{"compound": "AuBSe2", "space_group": "P3m1", "system": "biaxially strained by -1.5% in the (0001) plane", "method": "PBE+D3(BJ)", "average DOS within approximately ±0.2 eV of the Fermi level [states/eV per atom]": 0.234, "strain energy [meV atom⁻¹]": 6.122, "average in-plane normal stress (+ tensile, − compressive) [GPa]": -3.613}
{"compound": "mitrofanovite Pt3Te4", "system": "biaxially strained by +3% in the (0001) plane", "method": "PBE+D3(BJ)", "out-of-plane strain normal to (0001) [%]": -3.312}
{"compound": "Ga2CO", "space_group": "P3m1", "method": "SevenNet-l3i5 (machine-learned potential)", "bulk modulus B [GPa]": 134}
{"compound": "GaP", "space_group": "P63mc", "system": "in the InP lattice", "method": "HSE06", "theoretical min. direct gap [eV]": 0.374, "experiment": "unstrained GaP (F-43m): smallest direct gap 2.78 eV (298 K, at zone centre)"}
{"compound": "SrAu2As2", "space_group": "P4/nmm", "method": "BLYP", "theoretical electronic band gap [eV]": 0.00}
{"compound": "AgCu2Al", "space_group": "P3m1", "system": "pressure: 5 GPa", "method": "PBEsol", "ΔV/V0 [%]": -3.313}
{"compound": "MoSTe", "system": "sheet", "method": "PBE", "remark": "doubtful", "electron affinity χ [eV]": 3.39}
{"compound": "In3PAs2", "space_group": "P63mc", "method": "PET-OMat-S+D3(BJ) (machine-learned potential)", "E_f [eV atom⁻¹]": -0.16}
{"compound": "WMoSe4", "space_group": "P-6m2", "method": "HSE06", "theoretical electronic band gap [eV]": 1.40, "experiment": "Mo0.5W0.5Se2 (monolayer, P63/mmc): optical gap 1.57 eV (monolayer, 300 K, photoluminescence)"}
{"compound": "WMoS4", "space_group": "P-6m2", "system": "biaxially strained by +1.5% in the (0001) plane", "method": "PBE+D3(BJ)", "mean atomic volume [Å³/atom]": 17.8}
{"compound": "PdCo3GeSi3", "space_group": "R3", "system": "biaxially strained by +1% in the (0001) plane", "method": "PET-MAD-S 1.6 (machine-learned potential)", "mean atomic volume [Å³/atom]": 11.9}
{"compound": "HfZr2SnS8", "space_group": "C2/m", "method": "PET-OMAD-S (machine-learned potential)", "bulk modulus B [GPa]": 41}